Computed values

## hcp Co, spins parallel
AM05 results
density of states within about 0.4 eV of the Fermi level: 1.038 states/eV per atom
spin polarisation near the Fermi level: -39.49 %
largest spin moment on one atom: 1.530 μB
measured: Co (P63/mmc): ordered moment = 1.71 μB (powder, for Co)

## trigonal Nb2MoO6 (P3)
DFT-PBEsol results
density of states within about 0.4 eV of the Fermi level: 0.553 states/eV per atom
energy relative to the P-31m order with 67% unlike pairs: -47.90 meV/atom

## cubic MoO2 (Pa-3)
LAK results
density of states within about 0.4 eV of the Fermi level: 0.223 states/eV per atom
spin polarisation near the Fermi level: 99.93 %
largest spin moment on one atom: 1.953 μB

## orthorhombic Ba2SrY3Ag3Sn3 (Imm2)
DFT (LDA) results
density of states within about 0.4 eV of the Fermi level: 0.597 states/eV per atom

## rhombohedral PdNi5Te6Se2 (R3m), at 0.5 GPa
DFT-PBEsol results
density of states within about 0.4 eV of the Fermi level: 0.596 states/eV per atom

## MnRh2In4 (P4/mmm)
vdW-DF2 results
density of states within about 0.4 eV of the Fermi level: 0.537 states/eV per atom
largest spin moment on one atom: 3.447 μB

## rhombohedral Zr3TaSe8 (R-3m)
DFT-HSE06 results
density of states within about 0.4 eV of the Fermi level: 0.279 states/eV per atom

## monoclinic La8Pt2Se2TeS3 (C2/m)
r2SCAN+SOC results
density of states within about 0.4 eV of the Fermi level: 0.661 states/eV per atom

## trigonal Sc2BiSb (P3m1), P3m1 order with 25% unlike pairs
r2SCAN-L results
density of states within about 0.4 eV of the Fermi level: 0.243 states/eV per atom

## Fe3As2O8 (P-1)
DFT-PBEsol results
density of states within about 0.4 eV of the Fermi level: 0.522 states/eV per atom
spin polarisation near the Fermi level: -98.13 %
largest spin moment on one atom: 3.429 μB

## hexagonal CSe2 (P63/mmc), at 4 GPa
rVV10 results
density of states within about 0.4 eV of the Fermi level: 0.585 states/eV per atom
enthalpy relative to the P42/mnm structure: 663.8 meV/atom

## monoclinic NbW3Ni4Ge4 (Pm), +1.5% biaxial strain in the (001) plane
HSE03+SOC results
density of states within about 0.4 eV of the Fermi level: 0.327 states/eV per atom

## orthorhombic ZrAuSn (Pnma)
DFT-r2SCAN results
density of states within about 0.4 eV of the Fermi level: 0.418 states/eV per atom

## C8H6As2O2Te4 (P-1), at 1.5 GPa
r2SCAN+D3(BJ)+SOC results
density of states within about 0.4 eV of the Fermi level: 0.116 states/eV per atom

## tetragonal Ru2NiAgAl2 (P4mm), at 5 GPa
DFT-PBEsol results
density of states within about 0.4 eV of the Fermi level: 0.803 states/eV per atom

## orthorhombic Fe5CoPd6 (Immm)
DFT-PBEsol results
density of states within about 0.4 eV of the Fermi level: 0.780 states/eV per atom
spin polarisation near the Fermi level: -60.39 %
largest spin moment on one atom: 2.998 μB

## tetragonal Sr3TiFe2O9 (P4/mmm), +1.6% uniaxial strain along [110]
PBEsol+SOC results
density of states within about 0.4 eV of the Fermi level: 0.210 states/eV per atom
largest spin moment on one atom: 2.761 μB
largest orbital moment on one atom, in size: 0.035 μB

## ZrW4Se10 (P-3m1), on the lattice of ZrTi4Se10
rVV10 results
density of states within about 0.4 eV of the Fermi level: 0.532 states/eV per atom

## tetragonal Hf5Al3 (I4/mcm)
GAM results
density of states within about 0.4 eV of the Fermi level: 0.993 states/eV per atom

## trigonal Hf3TiC2S2 (P-3m1), +1.2% biaxial strain in the (0001) plane
DFT-PBEsol results
remark: doubtful: the average over energy may be far from the value at the Fermi level itself, and can even change the other way
density of states within about 0.4 eV of the Fermi level: 0.221 states/eV per atom

## tetragonal MgLaYAl (P4/nmm)
optB88-vdW results
density of states within about 0.4 eV of the Fermi level: 0.791 states/eV per atom

## orthorhombic Ta3ReS6Se2 (Imm2), +3% biaxial strain in the (010) plane, other dimensions held
HISS results
density of states within about 0.4 eV of the Fermi level: 0.291 states/eV per atom

## tetragonal CrRh2Ni9 (P4/mmm)
DFT-HSE06 results
density of states within about 0.4 eV of the Fermi level: 0.409 states/eV per atom
spin polarisation near the Fermi level: -35.91 %
largest spin moment on one atom: 3.327 μB

## monoclinic Ru7Si2O12 (C2/c)
DFT-HSE06 results
density of states within about 0.4 eV of the Fermi level: 0.128 states/eV per atom

## Nb3VAs4Te4 (C2), at 6 GPa
DFT-PBEsol results
density of states within about 0.4 eV of the Fermi level: 0.732 states/eV per atom
largest spin moment on one atom: 0.000 μB

## trigonal VPt4S6Se4 (P3m1)
r2SCAN+rVV10 results
density of states within about 0.4 eV of the Fermi level: 0.254 states/eV per atom
spin polarisation near the Fermi level: 55.96 %
largest spin moment on one atom: 1.544 μB

## HfTiNb2Se2Te6 (P1)
r2SCAN+D3(BJ) results
density of states within about 0.4 eV of the Fermi level: 0.547 states/eV per atom

## rhombohedral In5Ga3N4As4 (R3m)
DFT (LDA) results
density of states within about 0.4 eV of the Fermi level: 0.100 states/eV per atom

## trigonal Pt5SSe4Te5 (P3m1), +0.5% biaxial strain in the (0001) plane
rSCAN results
density of states within about 0.4 eV of the Fermi level: 0.341 states/eV per atom

## triclinic C20H20AsF6O4S12 (P-1), at 2 GPa
HSE06+D3(BJ) results
density of states within about 0.4 eV of the Fermi level: 0.056 states/eV per atom

## cubic Hf4GaSe8 (F-43m)
DFT-HSE06 results
density of states within about 0.4 eV of the Fermi level: 0.338 states/eV per atom

## tetragonal La2RuGa10 (I4/mmm)
DFT-r2SCAN results
density of states within about 0.4 eV of the Fermi level: 0.350 states/eV per atom